Formula  Symmetry  System  Method  Calculated lowest direct band-gap energy E_dir [eV]  measured
ordered In0.5Al1.5O3  Pm, no. 6  -  GW (G₀W₀@PBEsol)  4.025  -
spinel titanium disulfide  -  -  HSEsol  0.186  -
magnesium tantalate (MgTa2O6)  P42/mnm, no. 136  -  HSE06@PBE  4.809  band gap 4.28 eV (absorption edge in optical transmission)
lutetium tantalate (LuTaO4)  Cmmm, no. 65  -  r2SCAN  3.136  -
GeTi2O6  C222, no. 21  -  HSE06  5.261  -
tungsten dioxide (WO2)  -  2D form  PBE0@PBE  3.360  -
strontium barium fluoride SrBa2F6  P-3m1, no. 164  -  rev-vdW-DF2  6.608  -
demicheleite-(Cl) (bismuth sulfochloride)  -  biaxial ε∥ = -0.5%, (001) plane  PBE0@PBE  3.313  unstrained BiSCl (Pnma): band gap 1.89 eV (experimental value quoted from Springer Materials)
indium monosulfide (InS)  P-6m2, no. 187  biaxial ε∥ = +3%, (0001) plane  r2SCAN+rVV10  0.590  unstrained InS (orthorhombic, Pnnm): smallest direct gap 2.58 eV (single crystal, 10 K, optical absorption)
potassium scandium zirconium oxide KScZr2O6  P4/mmm, no. 123  -  r2SCAN  2.369  -
yttrium oxytelluride (Y2O2Te)  I4/mmm, no. 139  -  PBEsol  2.221  -
CaCdAsBr  Pmm2, no. 25  at a pressure of 1 GPa  HSE06@PBE  2.118  -
ordered AlP0.5As0.5  R3m, no. 160  at a pressure of 1 GPa  HSE06@PBE  2.953  -
GaAl7N8  P3m1  -2.25% biaxial strain in the (0001) plane  PBEsol  3.433  -
aluminum tantalate (AlTaO4)  Pnc2, no. 30  -  HSE06  5.514  -
yttrium aluminum nitride Y2AlN3  Immm, no. 71  -  optB88-vdW  1.250  -